ordered Hf$_{0.5}$Zr$_{0.5}$S$_3$ (Pm); HSE06 hybrid DFT; calculated direct band gap: 2.01 eV
VBr$_3$ (P$\bar{1}$); HSE06 hybrid DFT; calculated direct band gap: 2.30 eV; crystallographic density D$_x$: 3.72 g/cm^3 [measured: VBr3 (R-3): density 4.41 g/cm³ (X-ray density)]
NaAlS$_2$ (R$\bar{3}$m); r2SCANh; calculated direct band gap: 4.25 eV; crystallographic density D$_x$: 2.66 g/cm^3; formation energy with respect to competing phases: 43 meV/atom
Pb$_2$LuTaO$_6$ (C2/c); HSE06 hybrid DFT; calculated direct band gap: 3.69 eV
SbAs$_3$TeS$_5$ (P2$_1$); HSE06 hybrid DFT; calculated direct band gap: 1.79 eV
Be2AlSi2O7F (P312); r2SCAN meta-GGA; calculated direct band gap: 7.00 eV
SnIF (P4/nmm); HSE06 hybrid DFT; calculated direct band gap: 2.22 eV
Cs$_2$Hg(SeO$_3$)$_2$ (R$\bar{3}$m); HSE06 hybrid DFT; calculated direct band gap: 3.70 eV
tetragonal double perovskite Cs$_2$AgAuCl$_6$; HSE06 hybrid DFT; calculated direct band gap: 1.84 eV; crystallographic density D$_x$: 4.09 g/cm^3; formation energy with respect to competing phases: -5 meV/atom
BaUS$_3$ (Pnma); r2SCAN meta-GGA; calculated direct band gap: 0.51 eV
YbAlO$_3$ perovskite; HSE06 hybrid DFT; calculated direct band gap: 4.63 eV; crystallographic density D$_x$: 8.27 g/cm^3; formation energy with respect to competing phases: 25 meV/atom [measured: optical gap 5.0 eV (295 K, optical absorption edge)]
RbBiMgPdO6 (P312); HSE06 hybrid DFT; calculated direct band gap: 3.85 eV
CaMnSi (P4/nmm); r2SCAN+rVV10; calculated direct band gap: 0.12 eV
Na3SbTe4 (P-43m); GGA-PBE; calculated direct band gap: 1.33 eV
Sr$_2$PtSe (Fm$\bar{3}$m); HSE06 hybrid DFT; calculated direct band gap: 1.72 eV
NaB$_2$F$_7$ (C2/c); HSE06 hybrid DFT; calculated direct band gap: 10.46 eV
Ba$_2$CoTaSe$_6$ (C2/m); HSE06 hybrid DFT; calculated direct band gap: 0.76 eV
NaMgAs (R-3m); HSE06 hybrid DFT; calculated direct band gap: 1.74 eV
NaCu$_2$InI$_6$ (C2/m); HSE06 hybrid DFT; calculated direct band gap: 0.62 eV
orthorhombic La$_2$CoO$_4$; r2SCAN meta-GGA; calculated direct band gap: 1.33 eV
LiMnFeCl6 (C2); r2SCAN+U; calculated direct band gap: 1.60 eV
Na$_2$O (I4/mmm); HSE06 hybrid DFT; calculated direct band gap: 3.21 eV
CuGaI4 (I-4); HSE06 hybrid DFT; calculated direct band gap: 2.97 eV
Na$_3$Au$_2$O$_4$F (C2/m); r2SCAN meta-GGA; calculated direct band gap: 2.04 eV